Simulation summary

According to GGA-PBE, B2 ScRu (space group Pm-3m) (-1% biaxial strain in the (001) plane) (remark: without LO-TO splitting) has a highest phonon wavenumber at q = 0 (without LO–TO splitting) of 216 cm-1.
According to GGA-PBEsol, B2 cobalt aluminide (space group Pm-3m, No. 221) (under 15 GPa) has a volume per atom of 10.5 A^3/atom.
At the DFT-LDA level, rutile-type rhodium dioxide shows a formation energy per atom of -1.17 eV/atom. Measurements on it find a formation enthalpy of -244.9 kJ/mol, or -0.8462 eV/atom (powder, 298.15 K, solid-state EMF cell).
At the GGA-PBEsol level, B32 lithium aluminide (under 20 GPa) shows a volume per atom of 12.3 A^3/atom.